First-principles data

Within r2SCAN, Ac1 Nb1 O4 [I41/a] is found to have a density of 6.94 g/cm³, an energy above competing phases of -105 meV/atom and a cohesive energy of 6.98 eV/atom.
Al3B2 [P2/m] was studied in r2SCAN, where its volume equals 12.0 Å³/atom.
Within PBEsol+DMFT at 600 K, paramagnetic, ScV2O6 [Cm] is found to have a largest instantaneous local moment along one axis by DMFT of 1.62 μB, a paramagnet's largest lasting local moment along one axis by DMFT of 0.99 μB and a gap of the paramagnet by DMFT of 0.8 eV.
Within r2SCAN, the (113) surface of OsGaAl [Fdd2] (remark: may be polar) is found to have a surface energy of 2.05 J/m2.
Within r2SCAN, Hf1 N3 Ni1 Y1 [C2/m] is found to have a formation energy of -1.37 eV/atom.
Hf2 Ni9 Sn1 [P-3m1] was studied in PBEsol, where its density equals 11.18 g/cm³, its energy above competing phases equals 18 meV/atom and its states at Fermi level equals 0.14 per eV per atom.
c-HfO2 was studied in r2SCAN, where its theoretical band gap equals 4.30 eV. In experiments on HfO2 (monoclinic, P21/c), the band gap is 5.31 eV (powder, 300 K, diffuse reflectance).
Within PBE0, Li4Mn(O2)3 [R3c] is found to have a theoretical band gap of 4.00 eV.
Within r2SCAN, Ca1 F2 O1 Pt1 [Pmm2] (remark: the magnetic order is undecided) is found to have a largest atomic moment of 0.37 μB, a magnetisation of 0.02 T and a size of the spin polarisation at Fermi level of 28 %.
B2 Ca1 O6 Te1 [P21/c] was studied in r2SCAN, where its density equals 3.86 g/cm³, its energy above competing phases equals 39 meV/atom and its cohesive energy equals 5.72 eV/atom.
Mn1 O5 Si1 V1 [Cc] was studied in HSE06, where its theoretical band gap equals 2.49 eV.
AgAuRu2Se5 [R3m] was studied in r2SCAN+rVV10, where its density equals 7.91 g/cm³, its energy above competing phases equals 303 meV/atom, its cohesive energy equals 3.86 eV/atom and its states at Fermi level equals 0.81 per eV per atom.
Ga1 S8 V4 [F-43m] was studied in PBEsol, where its bulk modulus equals 90 GPa. When Ga1 S8 V4 (F-43m) is measured, the bulk modulus is 116.3 GPa (single crystal, 295 K, single-crystal synchrotron X-ray diffraction in a diamond anvil cell).
Within r2SCAN, Mg19C3N7S2I [P63/mmc] is found to have a magnetic moment of 0.00 μB/atom.
Within r2SCAN+U, In1 La2 Ni1 O6 [P-1] is found to have a volume of 12.8 Å³/atom.
Mn1 Ru1 [Pm-3m] was studied in r2SCAN, where its theoretical band gap equals 0.00 eV.
The (010) surface of Co5AlSi2 [Immm] was studied in r2SCAN, where its work function equals 4.75 eV.
Ga1 Sb3 Sn1 Zn1 [C222] was studied in r2SCAN+rVV10, where its volume equals 30.2 Å³/atom.
B1 Ni1 O4 Y1 [Pnma] was studied in r2SCAN+U, where its volume equals 10.6 Å³/atom.
Within r2SCAN, Fe4Co8Al3P [R-3m] is found to have a bulk modulus of 209 GPa.
CoRh3Bi8 [P1] was studied in r2SCAN+rVV10, where its density equals 11.79 g/cm³, its energy above competing phases equals 52 meV/atom, its cohesive energy equals 3.69 eV/atom and its states at Fermi level equals 0.20 per eV per atom.
B4 Mg1 N4 [P-3m1] was studied in HSE06, where its theoretical least direct gap equals 5.02 eV.
Ba1 Co4 Pt2 [P-3] was studied in PET-OMat, harmonic, on a structure that the potential relaxed and DFT didn't, where its lowest optical phonon at Γ (negative if imaginary) by a learned potential equals 9 cm⁻¹, its highest phonon at Γ without the LO shift by a learned potential equals 263 cm⁻¹, its lowest phonon among the waves that double the cell (negative if imaginary) by a learned potential equals 6 cm⁻¹, its most imaginary phonon (negative, or 0 if there is none) by a learned potential equals 0 cm⁻¹, its top of the phonon spectrum by a learned potential equals 263 cm⁻¹ and its mean phonon frequency by a learned potential equals 149 cm⁻¹.
O3 Zn1 Zr1 [R3c] was studied in r2SCAN, where its theoretical band gap equals 4.38 eV.
Mo2Mn4Zn3Al2B2 [Cmmm] was studied in r2SCAN, where its bulk modulus equals 129 GPa.
K4Fe3GaO8 [P-4] was studied in r2SCAN+U, where its magnetic moment equals 0.00 μB/atom.
the Ba1 Cu1 Ge1 Li1 Se4 (001) surface [I-4] was studied in r2SCAN+rVV10, where its surface energy equals 0.52 J/m2.
the Ba2 Ir1 O6 Sr1 (001) surface [C2/m] was studied in r2SCAN, where its surface energy equals 1.02 J/m2.
Mn2Hf3MoN3 [P4/mmm] was studied in r2SCAN, where its bulk modulus equals 210 GPa.
Within r2SCAN, Cu2 O4 Ru1 [Imm2] is found to have a density of 6.55 g/cm³, an energy above competing phases of 73 meV/atom, a cohesive energy of 4.51 eV/atom and a states at Fermi level of 0.35 per eV per atom.
Within r2SCAN, Ge2 Mn6 Si4 Ta3 Ti3 [P-62m] (remark: the magnetic order is undecided) is found to have a largest atomic moment of 3.06 μB, a magnetisation of 0.00 T, a size of the spin polarisation at Fermi level of 0.00 % and a lead of parallel spins over the best other order of -3 meV per magnetic atom.
Cr1 Fe1 Mo1 O6 [P21/c] was studied in r2SCAN+U, where its bulk modulus equals 175 GPa.